Simulation summary

- PbSb2P2I2 (space group R3m): PET-MAD-S 1.6 (machine-learned potential) volume 29.3 Å³/atom
- Se2MoO9 (space group Cmmm), at 9 GPa: PBEsol density of states within about 0.4 eV of the Fermi level 0.181 states/eV per atom
- Pb₂ZrNbO₆ (space group P4/mmm, tetragonal), uniaxial strain ε = -1.5% along [110]: SevenNet-l3i5 (machine-learned potential) volume 14.4 Å³/atom
- As (space group Cmce): optB86b-vdW volume 22.9 Å³/atom [measured: volume 22.43 Å³/atom (diffraction)]
- MnGa₂Se₄ (space group I4̄2m, tetragonal): PBE calculated band gap 0.60 eV [measured: MnGa2Se4 (I-4): optical gap 2.5 eV (at 298 K, from a Tauc plot of absorption, on a single crystal)]
- Ti2TaRu3 (space group Cmmm), +2.25% shear strain between [001] and [100]: PBEsol mean distance to the nearest neighbour 2.637 Å, shortest distance from Ru to its first shell of neighbours 2.621 Å, longest distance from Ru to its first shell of neighbours 2.702 Å
- Al₂Ga₂P₃As (space group Pm, monoclinic), at a pressure of 1.5 GPa: HSE06@PBE calculated smallest direct gap 2.137 eV
- AgCo (space group R3̄m, rhombohedral): PBE density 9.516 g/cm³, mean distance to the nearest neighbour 2.711 Å, lattice constant a 2.711 Å, lattice constant c 13.72 Å, mean distance from the Ag site to its 12 nearest neighbours 2.741 Å
- Fe₂Co₃PtNi₆ (space group Pm, monoclinic), (010) plane strained biaxially by +2%, remaining dimensions unchanged: PBEsol density of states within about 0.4 eV of the Fermi level 1.098 states/eV per atom, spin polarisation near the Fermi level -55.86 %, largest spin moment on one atom 2.792 μB, mean in-plane stress, positive in tension 8.801 GPa
- Co₃ISn₂N (space group R3m, rhombohedral): PBEsol density 8.495 g/cm³, mean distance to the nearest neighbour 2.112 Å, lattice constant a 5.455 Å, lattice constant c 12.63 Å, mean distance from the Co site to its first shell of neighbours 1.835 Å
- Ti₄Ge₃C (space group P4̄3m, cubic): LAK density of states within about 0.2 eV of the Fermi level 0.751 states/eV per atom
- FeTaO4 (space group F222), +0.8% uniaxial strain along [100]: PBEsol calculated band gap 1.01 eV
- C15 ZrV₂, (110) plane strained biaxially by +1%: SCAN density of states within about 0.2 eV of the Fermi level 1.914 states/eV per atom, energy relative to the unstrained cell -0.506 meV/atom, mean in-plane stress, positive in tension -0.517 GPa
- pretulite (ScPO₄), uniaxial strain ε = -0.75% along [110]: PBE (remark: doubtful) electron effective mass 2.46 m_e
- LaIr3 (space group R-3m), +0.8% biaxial strain in the (0001) plane: PBEsol lattice constant a 5.388 Å, lattice constant c 26.22 Å, density 16.22 g/cm³, mean distance to the nearest neighbour 2.737 Å, shortest distance from Ir to its first shell of neighbours 2.595 Å, longest distance from Ir to its first shell of neighbours 2.735 Å [measured: unstrained LaIr3 (rhombohedral PuNi3 type, R-3m): a = 5.32, c = 26.34 Å (hexagonal setting, diffraction)]
- CaPd₂Ge₂ (space group I4/mmm, tetragonal): PBE density of states within about 0.2 eV of the Fermi level 0.544 states/eV per atom, Drude plasma energy (mean over directions) 5.293 eV, Drude plasma energy (in the basal plane) 5.103 eV, Drude plasma energy (along c) 5.654 eV, resistivity times mean free path, ρλ (mean over directions) 11.24 10⁻¹⁶ Ω m², resistivity times mean free path, ρλ (in the basal plane) 11.07 10⁻¹⁶ Ω m²
- CoNi₃Si₄ (space group R3, rhombohedral), uniaxial strain ε = +2% along [0001]: rev-vdW-DF2 density of states within about 0.2 eV of the Fermi level 0.294 states/eV per atom
- AlGaN2 (space group Cm): PBEsol mean distance from the Al site to its 4 nearest neighbours 1.899 Å
- SnGeO4 (space group Pmn21): vdW-DF-cx volume 11.2 Å³/atom
- GaTe, two-dimensional crystal, strained +1.2% along both in-plane axes: MACE-MPA-0 (machine-learned potential) (remark: without LO-TO splitting) highest zone-center phonon 236 cm-1
- CdZnO₂ (space group P6̄m2, hexagonal): PBE shear modulus (Hill average) 26.94 GPa, Young's modulus (Hill average) 74.95 GPa, elastic constant C11 150.4 GPa, elastic constant C12 119.3 GPa, elastic constant C13 88.50 GPa, elastic constant C33 144.0 GPa
- PdTe2 (space group P-3m1), -3% biaxial strain in the (0001) plane: PBEsol strain normal to the (0001) plane 3.683 %
- WNb₃Se₇Te (space group P3m1, trigonal), (0001) plane strained biaxially by +1.5%: GFN1-xTB (tight binding) density of states within about 0.4 eV of the Fermi level 0.839 states/eV per atom, energy relative to the unstrained cell 2.715 meV/atom, mean in-plane stress, positive in tension 1.434 GPa
- TaWSi₂C₄ (space group P3m1, trigonal), (0001) plane strained biaxially by -0.8%: r²SCAN strain normal to the (0001) plane 0.455 %